DFT (PBEsol) run on Ta2Ru3IrAl2 intermetallic [P4mm] finished: volume = 14.4 Å³/atom
r2SCAN+D3(BJ)-ATM run on CsSbF4 [C2] finished: volume = 21.5 Å³/atom; vs observed: CsSbF4 (Pbam): volume = 20.03 Å³/atom (diffraction)
DFT (PBEsol) run on iridium dioxide [Pa-3] finished: volume = 9.6 Å³/atom; vs observed: IrO2 (P42/mnm): volume = 10.68 Å³/atom (diffraction)
PET-OMAD-S (machine-learned potential) run on SnGe2Si5 [P-42m] finished: volume = 22.2 Å³/atom
DFT (PBEsol) run on KI2 [C2/m] finished: volume = 50.4 Å³/atom
r2SCAN+D4+SOC run on Al2BP2As [I-4m2] finished: volume = 17.9 Å³/atom
N12 run on PdAuSnSb [P3m1] finished: volume = 21.4 Å³/atom
HSE06 hybrid DFT run on Ba6Au3Sb2As [Immm] finished: volume = 34.2 Å³/atom
HSE06 hybrid DFT run on NaBTiO4 [I-4] finished: volume = 12.7 Å³/atom
DFT (PBEsol) run on Na4AgCl5 (sodium silver chloride) [R-3m] finished: volume = 21.6 Å³/atom
PET-OMat-S (machine-learned potential) run on L10 CoNi finished: volume = 10.8 Å³/atom
PET-MAD-S 1.6 (machine-learned potential) run on Rb2NaHgF6 [I4/m] finished: volume = 16.9 Å³/atom
MACE-MPA-0 (machine-learned potential) run on Mg3Zn9Al2 intermetallic [Immm] finished: volume = 17.0 Å³/atom
DFT (PBEsol) run on pseudobrookite-type magnesium dititanate finished: volume = 11.3 Å³/atom; vs observed: volume = 11.37 Å³/atom (diffraction)
r2SCAN meta-GGA run on LaGa3Al4O12 (lanthanum gallium aluminum oxide) [Cm] finished: volume = 11.5 Å³/atom
SevenNet-0 (machine-learned potential) run on Zr2TiNb2N5 (zirconium titanium niobium nitride) [I4mm] finished: volume = 11.4 Å³/atom